Computed values

1. TiZr2C3 (P-3m1): DFT-LDA volume 12 Å^3/atom
2. Cu2LiAgTe2 (P-3m1): WC volume 19 Å^3/atom
3. Nb4S5Se3 (P3m1): r2SCAN+D3(BJ) volume 20 Å^3/atom
4. AlGaCu2O4 (P-3m1), +2% equibiaxial strain in (0001): MACE-MPA-0 (machine-learned potential) volume 11 Å^3/atom
5. Ti2Sc2O7 (C2/m): GGA-PBEsol volume 13 Å^3/atom
6. double perovskite InNaRb2F6: rSCAN volume 16 Å^3/atom
7. Ti2YKO6 (P4/mmm), at 3 GPa: MACE-MPA-0 (machine-learned potential) volume 12 Å^3/atom
8. Fe2Mn (Cmme): GGA-PBEsol volume 11 Å^3/atom
9. AlOs2Ta (Fm-3m): MACE-MPA-0 (machine-learned potential) volume 15 Å^3/atom
10. MnS (R-3m), under uniaxial strain of -0.8% in the [0001] direction: WC volume 16 Å^3/atom [lab value: unstrained MnS (F-43m): volume = 21.95 Å³/atom (diffraction)]
11. TiZrSr2O6 (Pmm2): rigid-ion Morse (force field) (remark: doubtful) volume 13 Å^3/atom
12. beta-AgI (P63mc): DFT-LDA volume 32 Å^3/atom [lab value: volume = 34.03 Å³/atom (diffraction)]
13. β-InI3: r2SCAN+D3(BJ) volume 44 Å^3/atom
14. In3GaAl3As7 (R3m): MACE-MPA-0 (machine-learned potential) volume 26 Å^3/atom
15. NiO (P63/mmc): SevenNet-l3i5 (machine-learned potential) volume 12 Å^3/atom [lab value: NiO (Fm-3m): volume = 9.11 Å³/atom (diffraction)]
16. LaYSc2O6 (P-3m1), +2% biaxial strain in the (10-10) plane: MACE-MPA-0 (machine-learned potential) volume 15 Å^3/atom